DFT results

Crystal & Symmetry & Case & Theory & Calculated E$_{g}$ [eV] & experimental value \\
\hline
InHfTaN$_{4}$ & Ima2 & start: r²SCAN & GW (G0W0@r²SCAN) & 1.70 & - \\
KNa2BP2 & C2/m & - & DD-RSH-CAM & 3.31 & - \\
K$_{4}$OBr$_{2}$ & C2/m & - & vdW-DF-cx & 1.69 & - \\
Ti3B2C2 & R-3m & - & r2SCAN & 0.00 & - \\
K$_{4}$Au$_{2}$O & I4/mmm & - & HSE06 & 1.55 & - \\
TiCuGeAs & P4/nmm & - & r2SCAN & 0.00 & - \\
Li$_{2}$GeSe$_{3}$ & Cmc2$_{1}$ & - & HSE06 & 2.58 & - \\
L21 ScPd$_{2}$Ga & - & - & r2SCAN & 0.00 & - \\
YInGe$_{2}$O$_{7}$ & C2 & - & HSE06 & 4.78 & - \\
Mg$_{2}$Te$_{3}$O$_{8}$ & C2/c & - & HSE06 & 4.92 & - \\
CrB-type SrGe & Cmcm & - & PBEsol & 0.00 & - \\
MgHfBi & P4/nmm & - & r2SCAN & 0.00 & - \\
SrPbHf$_{2}$O$_{6}$ & Imm2 & - & HSE06 & 4.66 & - \\
Ca$_{3}$Bi$_{2}$Ge$_{3}$O$_{12}$ & Ia-3d & - & HSE06 & 4.09 & - \\
KLaBi$_{2}$O$_{6}$ & R3 & - & r2SCAN & 0.73 & - \\
NaMn$_{2}$SbSe & I4mm & - & HSE06 & 1.28 & - \\
AcCl$_{3}$ & P6$_{3}$/m & - & HSE06 & 6.36 & - \\
Li$_{2}$BeH$_{4}$ & Fd-3m & - & r2SCAN & 4.50 & - \\
BaMg$_{4}$Si$_{2}$H$_{2}$ & P4$_{2}$/mnm & - & r2SCAN & 0.00 & - \\
Cs$_{2}$Pt$_{3}$Pb$_{2}$ & R-3m & - & r2SCAN & 0.00 & - \\
BaPd$_{2}$Bi$_{2}$ & P2$_{1}$/m & - & r²SCAN+rVV10 & 0.00 & - \\
CeIr$_{2}$ & Fd-3m & - & r2SCAN & 0.00 & band gap 0 eV (a metal, no gap) \\
WMoSe4 & R3m & - & HSE06+D3 & 1.33 & Mo0.5W0.5Se2 (monolayer, P63/mmc): optical gap 1.57 eV (monolayer, 300 K, photoluminescence) \\
RbNbO2Br2 & Amm2 & - & HSE06 & 3.54 & - \\
rhombohedral perovskite LaAlO$_{3}$ & - & - & HSE06 & 5.48 & band gap 5.6 eV (single crystal, optical measurement) \\
CaMgBr4 & R-3m & - & DD-r²SCANH with spin-orbit coupling & 6.89 & - \\
LiNi$_{2}$Ge$_{2}$ & P-3m1 & - & r2SCAN & 0.00 & - \\
NiAs$_{2}$ & C2/c & - & r²SCAN+rVV10 & 0.47 & NiAs2 (β, rammelsbergite, marcasite type, Pnnm): band gap 0.05 eV (ceramic, approximate thermal gap from 400-500 K data, sintered sample, resistivity versus temperature) \\
BiSeBr & Pnma & - & HSE06 & 2.20 & optical gap 1.5 eV (light polarised E parallel to c) \\
NaMnIO6 & P312 & - & r²SCAN+U & 2.47 & - \\
Ca$_{2}$AlVO$_{6}$ & R-3 & - & HSE06 & 2.93 & - \\
Ga3SbSe2Br2 & Imm2 & - & HSE06 & 1.71 & - \\